Computed values

Q: What does r2SCAN+rVV10 give for the (211) surface of Sn4S5 [I4/m]?
A: The surface formation energy is 0.3 J/m².

Q: What does Eliashberg theory (on r2SCAN's linear response, with PBEsol's spin-orbit correction) give for tetragonal Zr3Os [I-42m]?
A: The γ (r2SCAN, with SOC correction if any) is 22.16 mJ/(mol K²), the anisotropic Eliashberg Tc with the r2SCAN functional (incl. SOC correction, if any) is 9.3 K, the electron-phonon coupling constant is 1.17, the isotropic Eliashberg Tc is 9.4 K, the relative width of the superconducting gap distribution on the Fermi surface in r2SCAN, with any spin-orbit coupling correction is 22 % and the London magnetic penetration depth of the defect-free crystal (r2SCAN plus any SOC correction) is 170 nm.

Task: estimate the DFT-r2SCAN result for tetragonal TcFe5 [P4/mmm].
Answer: shear modulus of elasticity 80 GPa and Young's modulus 209 GPa

Q: What does PBEsol, with independent particles give for fluorite-type CoSi2 [Fm-3m] (gap: HSE06, wavelength: 193, period: 100, width: 30, height: 150)?
A: The 193 nm refractive index (RI) of the film is 2.28 and the extinction coefficient k of the film at 193 nm is 3.45.

Q: What does DFT-r2SCAN give for orthorhombic Er3GaS6 [Cmc21]?
A: The shear modulus of elasticity is 35 GPa and the Young's modulus is 91 GPa.

Task: estimate the r2SCAN+rVV10 result for La3AlO [Pm-3m].
Answer: mass per unit volume 6.04 g cm⁻³, energy above the lowest-energy combination of other phases -34 meV atom⁻¹, atomization energy per atom 5.34 eV atom⁻¹ and density of states at the Fermi level 0.48 per eV per atom

Task: estimate the DFT-HSE06 result for zircon-type ErVO4.
Answer: V/N 13 Å3/atom
Experiment gives it a volume of 13.17 Å³/atom (diffraction).

Task: estimate the r2SCANh result for antiperovskite Ca3BiN.
Answer: V/N 23 Å3/atom
In the lab, it shows a volume of 23.36 Å³/atom (diffraction).

Q: What does DFT-HSE06 give for monoclinic Ga4V2O9 [C2/m]?
A: The calculated minimum vertical gap between the valence and conduction bands is 3.28 eV and the calculated E_gap with SO coupling is 3.28 eV.

Task: estimate the DFT-r2SCAN result for Ag2CuTaTe4 [P-42m].
Answer: V/N 31 Å3/atom

Q: What does r2SCAN+U give for knebelite (MnFeSiO4) (temperature: 300)?
A: The relative weight of four-phonon processes in the scattering of heat-conducting phonons at 300 K (r2SCAN+U Boltzmann transport) is 9.9 % and the mean free path at which the normalized cumulative κph reaches 0.5 at 300 K in r²SCAN+U BTE calculations is 14.3 nm.

Task: estimate the r2SCAN+rVV10 result for KHgSb [P63/mmc] (remark: without spin-orbit coupling).
Answer: calculated VBM–CBM gap 0.0 eV
As measured, KHgSb (P63/mmc) has a band gap of 0.2 eV (roughly, an indirect gap, at 10 K, by angle-resolved photoemission, on a single crystal).

Task: estimate the DFT-r2SCAN result for Sc5Pd2 [C2/c] (remark: the magnetic order is undecided).
Answer: largest local moment 0.16 μB, magnetization 0.11 T, absolute value of the spin polarization at EF 3 % and energy of the lowest non-ferromagnetic order relative to the ferromagnetic state 0.0 meV per magnetic atom

Q: What does r2SCAN+rVV10 give for monoclinic Y6C2N(20-1) surface [C2/m]?
A: The surface formation energy is 1.0 J/m².

Q: What does DFT-r2SCAN give for orthorhombic HoScOs(201) surface [Pnma]?
A: The surface formation energy is 1.3 J/m².

Q: What does DFT-r2SCAN give for orthorhombic CaPtIn2 [Cmcm]?
A: The magnetic moment is 0.0 μ_B/atom.

Task: estimate the DFT-r2SCAN result for Ba3Ru2TaO9 [P63/mmc].
Answer: formation enthalpy -2.5 eV atom⁻¹

Q: What does DFT-r2SCAN give for tetragonal Sb2O(SO4)2 [P41212]?
A: The V/N is 15 Å3/atom.
Measurements on it find a volume of 14.23 Å³/atom (diffraction).

Task: estimate the linear response in r2SCAN result for hexagonal SrGaGe [P63/mmc].
Answer: electron-phonon coupling constant 0.74
Experimentally, SrGaGe (alloy, P6/mmm) has an electron–phonon coupling constant of 0.53 (by McMillan's formula, McMillan formula from Tc and Debye temperature).

Q: What does DFT-r2SCAN give for orthorhombic Nb2CuSi2(121) surface [Immm]?
A: The surface formation energy is 1.8 J/m².

Task: estimate the r2SCAN+rVV10 result for monoclinic Ag2CdSnTe3S(001) surface [Cm] (remark: may be polar).
Answer: surface formation energy 0.7 J/m²

Q: What does DFT-r2SCAN give for cubic La3ScO6(111) surface [Ia-3]?
A: The VBM depth below vacuum is 4.8 eV.

Task: estimate the r2SCAN+rVV10 result for monoclinic AsS2 [P21].
Answer: lattice thermal conductivity κa at 300 K from r2SCAN BTE calculations 1.68 W/m-K, phonon thermal conductivity along b at 300 K from r²SCAN Boltzmann transport calculations 1.21 W/m-K, lattice thermal conductivity along [001] at 300 K obtained by solving the BTE with r2SCAN force constants 1.93 W/m-K, phonon mean free path at 50% cumulative lattice thermal conductivity at 300 K (BTE, r2SCAN) 25.2 nm, r2SCAN-BTE orientationally averaged lattice thermal conductivity at 300 K in the isotopically pure limit 1.69 W/m-K and τ_4ph⁻¹/τ_tot⁻¹ for heat-carrying modes (r2SCAN-BTE, T = 300 K) 6.2 %

Q: What does r2SCAN+rVV10 give for orthorhombic Ti3SnO8 [Cmmm]?
A: The mass per unit volume is 5.02 g cm⁻³, the energy above the lowest-energy combination of other phases is 31 meV atom⁻¹ and the atomization energy per atom is 6.41 eV atom⁻¹.